Calculated properties

r2SCAN+rVV10 gives Na2HgO2 in I4/mmm a mean atomic volume of 14.9 A^3/atom. As measured, it has a volume of 15.58 Å³/atom (diffraction).

GGA-PBE predicts that trigonal Ba2Y4Rh11 in P-3m1 has a mean atomic volume of 20.3 A^3/atom.

r2SCAN+rVV10 gives trigonal Ta2N2Se in P-3m1 a mean atomic volume of 13.8 A^3/atom.

r²SCAN gives tetragonal LuBe2B2C in I4/mmm a mean atomic volume of 10.0 A^3/atom.

r²SCAN gives tetragonal Sr2Sm8S9F10 in I4/mmm a mean atomic volume of 17.6 A^3/atom.

r²SCAN gives La4Ni2CdSn in Pmc21 a mean atomic volume of 28.2 A^3/atom.

GGA-PBEsol predicts that ScSBr in F-43m has a mean atomic volume of 25.6 A^3/atom.

r2SCAN+rVV10 gives monoclinic CsCdSbSe3 in P21/c a mean atomic volume of 32.8 A^3/atom.